Calculated properties

When rhombohedral Br2IRb (space group R-3m) (-1.2% uniaxial strain along [0001]) is calculated with HSE06 hybrid DFT, the theoretical smallest direct gap is 3.323 eV, the energy relative to the unstrained cell is 0.211 meV/atom and the uniaxial stress, positive in tension is -0.091 GPa.

When monoclinic ordered Hf0.5Ti0.5S1.5Se0.5 (space group Cm) is calculated with r2SCAN+rVV10, the hole mass (harmonic mean over directions) is 0.251 m_e.

When WAlO4 (space group C2/m) (+3% biaxial strain in the (100) plane, other dimensions held) is calculated with HSE06 hybrid DFT, the mean distance to the nearest neighbour is 1.937 Å, the shortest distance from W to its first shell of neighbours is 1.926 Å and the longest distance from W to its first shell of neighbours is 2.061 Å.

We ran DFT (PBEsol) on tetragonal ordered AuIn0.5Ga0.5Te2 (space group I-42m) (on the lattice of Ag2InGaTe4) and found that its elastic constant C44 is 24.42 GPa, its Poisson's ratio (Hill average) is 0.349, its longitudinal speed of sound in a polycrystal is 3.161 km/s, its transverse speed of sound in a polycrystal is 1.521 km/s and its elastic Debye temperature is 161.4 K.

We ran PET-OMat-S (machine-learned potential) on AgInGa5 (space group P4/mmm) (remark: doubtful: it relaxed to a cell whose proportions differ from the given one's by over 8%) and found that its lowest optical phonon at the zone centre (negative if imaginary) is 28.60 cm⁻¹.

When tetragonal BaFPRu (space group P4/nmm) (+1% uniaxial strain along [100]) is calculated with PBEsol+DMFT, the theoretical band gap is 0.00 eV.

We ran DFT-LDA on trigonal ordered CuGa0.5Al0.5O2 (space group P-3m1) (-0.8% biaxial strain in the (0001) plane) (remark: doubtful) and found that its hole mass (harmonic mean over directions) is 1.204 m_e.

We ran Stillinger-Weber (force field) on orthorhombic Hg6S5Se (space group C222) and found that its volume is 25.6 Å³/atom.

We ran HSE06 hybrid DFT on Cd3Hg2ZnS6 (space group P3m1) and found that its formation energy is -0.58 eV/atom.

We ran HSE06 hybrid DFT on tetragonal Al2CaTe4 (space group I422) (+2% biaxial strain in the (110) plane) and found that its theoretical band gap is 2.05 eV.

We ran MACE-MPA-0 (machine-learned potential) on trigonal S3Sc2Y (space group P-3m1) (-3% uniaxial strain along [11-20]) and found that its volume is 18.6 Å³/atom.

When cotunnite-type CdF2 is calculated with GLLB-SC (remark: doubtful), the hole mass (harmonic mean over directions) is 2.452 m_e.

We ran HSE03 on UNi5Si3 (space group P4/mmm) and found that its magnetic moment is 0.39 μB/atom.

When TiPt3Se6Te2 (space group P3m1) is calculated with r2SCAN+D3(BJ), the formation energy is -0.62 eV/atom.

When orthorhombic ordered Rb0.8K0.2I (space group Immm) is calculated with DFT (PBEsol), the bulk modulus is 11 GPa.

When rhombohedral CrNi2O6Ta (space group R3) is calculated with AM05 (remark: doubtful), the hole mass (harmonic mean over directions) is 3.730 m_e.

When Li2Ti3TaO8 (space group P4332) is calculated with r2SCAN meta-GGA, the density of states within about 0.4 eV of the Fermi level is 0.440 states/eV per atom, the shear modulus (Hill average) is 63.19 GPa, the Young's modulus (Hill average) is 163.9 GPa, the elastic constant C11 is 198.8 GPa, the elastic constant C12 is 102.4 GPa and the elastic constant C44 is 75.74 GPa.

We ran TPSS on SiSe2 (space group C2221) (remark: doubtful) and found that its electron effective mass is 1.76 m_e.

We ran HSE06 hybrid DFT on tetragonal Eu3Pt4Sc (space group P4/mmm) and found that its volume is 22.1 Å³/atom.

When tetragonal LaPb2PtSi (space group I4mm) is calculated with r2SCAN meta-GGA, the density of states within about 0.2 eV of the Fermi level is 0.270 states/eV per atom.

When rhombohedral CrCsTe2 (space group R3m) (at 2 GPa) is calculated with HSE06 hybrid DFT, the theoretical band gap is 1.06 eV.

When orthorhombic ordered HfTiCdAl0.5Ga0.5 (space group Pmm2) is calculated with HSE06 hybrid DFT, the density of states within about 0.4 eV of the Fermi level is 0.611 states/eV per atom.

When hexagonal Co4Cu3Pd (space group P-6m2) is calculated with rSCAN, the magnetic moment is 0.93 μB/atom.

We ran r2SCAN meta-GGA on HfTiMo2Si4 (space group Pmm2) (at 4.5 GPa) and found that its density of states within about 0.2 eV of the Fermi level is 0.406 states/eV per atom.

We ran DFT (PBEsol) on orthorhombic PSeV (space group Immm) and found that its density is 5.966 g/cm³, its mean distance to the nearest neighbour is 2.431 Å, its lattice constant a is 3.269 Å, its lattice constant b is 4.673 Å, its lattice constant c is 11.73 Å and its mean distance from the V site to its 9 nearest neighbours is 2.546 Å.

We ran HSE06 hybrid DFT on trigonal Be7HgS5Se3 (space group P3m1) and found that its electron effective mass is 0.90 m_e.

We ran r2SCAN+rVV10 on MnNi5Cu6 (space group Immm) (at 3 GPa) and found that its magnetic moment is 0.49 μB/atom.

When trigonal AuPb2Pt (space group P-3m1) is calculated with HSE06 hybrid DFT, the theoretical band gap is 0.00 eV.

When tetragonal Al4PtSn (space group P4/mmm) is calculated with PET-OMat-S (machine-learned potential), the shear modulus (Hill average) is 14.74 GPa, the Young's modulus (Hill average) is 41.58 GPa, the elastic constant C11 is 119.9 GPa, the elastic constant C12 is 55.46 GPa, the elastic constant C13 is 64.75 GPa and the elastic constant C33 is 91.80 GPa.

When hexagonal S2Zr (space group P63mc) is calculated with HSE06+D3(BJ), the bulk modulus is 46 GPa. In the lab, S2Zr (P-3m1) shows a bulk modulus of 32.7 GPa (powder, synchrotron XRD without pressure medium).

When orthorhombic ordered Mg0.25Hg0.25Zn0.5Te (space group Amm2) (+2% biaxial strain in the (010) plane) is calculated with HLE17, the theoretical smallest direct gap is 0.903 eV.

We ran DFT (PBEsol) on hexagonal NbS (space group P-6m2) (+0.75% biaxial strain in the (0001) plane) and found that its density of states within about 0.2 eV of the Fermi level is 0.605 states/eV per atom, its mean Fermi velocity is 5.735 10⁵ m/s, its energy relative to the unstrained cell is 1.754 meV/atom and its mean in-plane stress, positive in tension is 2.377 GPa.